First-principles data

According to DFT (PBEsol), Sr3Cr2O8 in R-3m has a magnetic moment of 0.2 μB/atom. In experiments on Sr3Cr2O8 (monoclinic, orbitally ordered, C2/c), the saturation moment per atom is 0.1515 μB (single crystal, in a saturating field, 1.5 K, pulsed high-field magnetisation).
According to r2SCAN meta-GGA, tetragonal PtCo$_4$Al$_5$ in P4/m has a magnetic moment of 0.2 μB/atom.
According to WC, cubic TiCrIrZn in F-43m (-1% uniaxial strain along [001]) has a magnetic moment of 0.7 μB/atom.
At the DFT (PBEsol) level, orthorhombic TiWCo$_5$RhAl$_4$ in Pmmm shows a magnetic moment of 0.2 μB/atom.
According to HSE06 hybrid DFT, tetragonal HfMn$_2$Cu in P4/mmm has a magnetic moment of 1.5 μB/atom.
According to r2SCAN meta-GGA, tetragonal Co$_4$PtNi$_4$ in I4/mmm (-2.4% uniaxial strain along [100]) has a magnetic moment of 1.2 μB/atom.
At the DFT (PBEsol) level, orthorhombic Co$_5$Si$_3$ in Cmmm shows a magnetic moment of 0.1 μB/atom.
At the WC level, orthorhombic RuCu$_5$Pd$_3$ in Imm2 shows a magnetic moment of 0.1 μB/atom.
According to vdW-DF-cx, tetragonal Ti$_2$Cu$_3$ in I4/mmm (remark: doubtful: the smearing may have much effect on the result) has a magnetic moment of 0.0 μB/atom.
At the r2SCAN meta-GGA level, rhombohedral KOsBr$_6$ in R-3m (at 1 GPa) shows a magnetic moment of 0.4 μB/atom.
At the HSE06 hybrid DFT level, Cr2Te2ClI in Pmm2 shows a magnetic moment of 1.0 μB/atom.
According to DFT (PBEsol), orthorhombic Co$_5$Au in Cmmm (on the lattice of Pd5Au) has a magnetic moment of 1.5 μB/atom.
At the mBEEF level, glaserite-type K$_3$ErV$_2$O$_8$ in P-3m1 shows a magnetic moment of 0.2 μB/atom.
At the PBEsol+U+SOC level, Nd2AlNO3 in I4mm shows a magnetic moment of 0.8 μB/atom.
According to DFT (PBEsol), cubic NpAl$_3$ in Pm-3m (remark: not the ground state) has a magnetic moment of 1.0 μB/atom.
According to r2SCAN meta-GGA, FeCoAl2 in P4/mmm (remark: doubtful) has a magnetic moment of 0.2 μB/atom.
According to DFT (PBEsol), tetragonal CeMnNiGe$_2$ in I-4m2 has a magnetic moment of 0.7 μB/atom.
According to WC, Sc2Co3In in P63/mmc has a magnetic moment of 0.5 μB/atom.
At the PBEsol+SOC level, monoclinic AuCrS2 in P2/c (remark: not the ground state) shows a magnetic moment of 0.7 μB/atom.
According to r2SCAN meta-GGA, orthorhombic MnFe$_6$Pt in Pmm2 has a magnetic moment of 2.6 μB/atom.
At the DFT (PBEsol) level, B20 MnGe (spins tetrahedral) shows a magnetic moment of 0.0 μB/atom. Experiment gives MnGe (cubic B20 (FeSi type), P213) a saturation moment per atom of 1 μB (ceramic, high-field magnetisation).
According to r2SCAN meta-GGA, tetragonal MnRu$_4$Pb$_3$ in I4/mmm has a magnetic moment of 0.0 μB/atom.
At the r2SCAN meta-GGA level, hexagonal Mn$_3$Ge in P6$_3$/mmc (+2.4% uniaxial strain along [1-100], other dimensions held) shows a magnetic moment of 1.4 μB/atom. When unstrained Mn3Ge (D0_22, I4/mmm) is measured, the saturation moment per atom is 0.23 μB (298 K, composition Mn3.4Ge).
At the r2SCAN meta-GGA level, D019 Fe$_3$Sn shows a magnetic moment of 2.0 μB/atom. In experiments on it, the saturation moment per atom is 1.7 μB (single crystal, 2 K, SQUID magnetometry).